Computed values

Calculations on Fe₃Se (space group Cmcm) with GGA-PBEsol (remark: without LO-TO splitting) yield a highest-frequency Γ mode without LO–TO splitting of 289 cm-1.
With GGA-PBEsol, we obtain for Fe₁₄MnSi (space group Cmmm) (ε_[100] = +1.5%, uniaxial) a longest Si–X distance (X = first-shell neighbor) of 2.416 Å and a mean lateral strain ε_lat of -0.555 %.
Calculations on Pd₉FeTi₂ (space group P4/mmm) with GGA-PBEsol yield a mean atomic volume of 14 Å3/atom.
Calculations on In₂GaFe₅ (space group P4/mmm) (at a pressure of 10 GPa) with SevenNet-0 (machine-learned potential) (remark: doubtful: it relaxed to a cell whose proportions differ from the given one's by over 8%) yield a mean atomic volume of 13 Å3/atom.
With DD-RSH-CAM, we obtain for MgCdSeTe (space group R3m) a theoretical lowest direct bandgap of 2.067 eV.
Calculations on ScYO₄ (space group Cm) (under biaxial strain of +1% in the (001) plane) with SevenNet-0 (machine-learned potential) yield a strain energy per atom of 1.483 meV atom⁻¹ and an average in-plane stress (tensile positive) of 1.960 GPa.
Calculations on Ga₂BaB₂O₇ (space group Cmcm) (under biaxial strain of -3% in the (001) plane) with HSE yield a theoretical lowest direct bandgap of 6.106 eV, a strain energy per atom of 16.71 meV atom⁻¹ and an average in-plane stress (tensile positive) of -7.158 GPa.
Calculations on Mg₂Cu₄SiGeS₈ (space group Amm2) with r²SCAN yield a hole effective mass (harmonic mean over directions) of 0.646 m₀.
Calculations on Mo3S4Se2 (space group P3m1) with rev-vdW-DF2 yield a ΔE_f of -0.9 eV atom⁻¹.
With GGA-PBEsol, we obtain for SnAlCu₁₀ (space group P6̄2m) a ΔE_f of -0.1 eV atom⁻¹.
Calculations on Hg₃MnSe₄ (space group P4̄3m) (ISPIN = 1) with HSE (remark: doubtful: it includes the strain energy of another functional's geometry) yield an E − E_FM (FM-initialized reference) of 4356 meV per Mn atom.
Calculations on Al₂CuIr (space group Cmme) (ε_[010] = -0.8%, uniaxial) with PET-OMat-S (machine-learned potential) yield a strain energy per atom of 0.748 meV atom⁻¹ and a σ_uniaxial (tensile > 0) of -2.261 GPa.
Calculations on 2H-WTe2 (space group P63/mmc) (+0.75% uniaxial strain along [11-20]) with MN12-SX yield a theoretical lowest direct bandgap of 1.312 eV and a median optical transition energy E_med of 3.981 eV.
With r²SCAN, we obtain for AgAlSiTe4 (space group I-4) (+2.4% uniaxial strain along [001]) a hole effective mass (harmonic mean over directions) of 0.329 m₀, a strain energy per atom of 1.561 meV atom⁻¹ and a σ_uniaxial (tensile > 0) of 0.710 GPa.
With BLYP, we obtain for PtCu5 (space group P4/mmm) a density of electronic states g(E) within roughly 0.2 eV on either side of the Fermi level of 0.328 states/eV per atom.
With r2SCAN+D3(BJ), we obtain for C8H20Cu2I2N4S4 (space group P-1) (at 2 GPa) a mean atomic volume of 11 Å3/atom. Measurements on C8H20Cu2I2N4S4 (P-1) at ambient pressure find a volume of 12.75 Å³/atom (296 K, diffraction).